{"formula": "rhombohedral Ba3Mn2O8 (barium hypomanganate)", "sg": "R-3m", "expt.": "volume = 15.53 Å³/atom (295 K, diffraction)", "xc": "DFT (r2SCAN)", "mean atomic volume [Å³/atom]": 16}
{"formula": "orthorhombic Mn3Ga2Al", "sg": "Cmmm", "xc": "DFT (r2SCAN)", "mean atomic volume [Å³/atom]": 14}
{"formula": "monoclinic Tl2Mn3S6", "sg": "C2/m", "xc": "DFT (r2SCAN)", "mean atomic volume [Å³/atom]": 22}
{"formula": "LuPt2Al", "sg": "P63/mmc", "xc": "DFT (r2SCAN)", "mean atomic volume [Å³/atom]": 18}
{"formula": "orthorhombic Ca3CdO4", "sg": "Pmmn", "xc": "hybrid DFT (HSE06)", "mean atomic volume [Å³/atom]": 16}
{"formula": "Sr2MgGe2O7", "sg": "P-421m", "xc": "r2SCAN+rVV10", "mean atomic volume [Å³/atom]": 15}
{"formula": "orthorhombic ScInS3", "sg": "Cmc2_1", "xc": "vdW-DF-cx", "mean atomic volume [Å³/atom]": 23}
{"formula": "BeHgSn2As4", "sg": "I-42m", "xc": "r2SCAN+rVV10", "mean atomic volume [Å³/atom]": 25}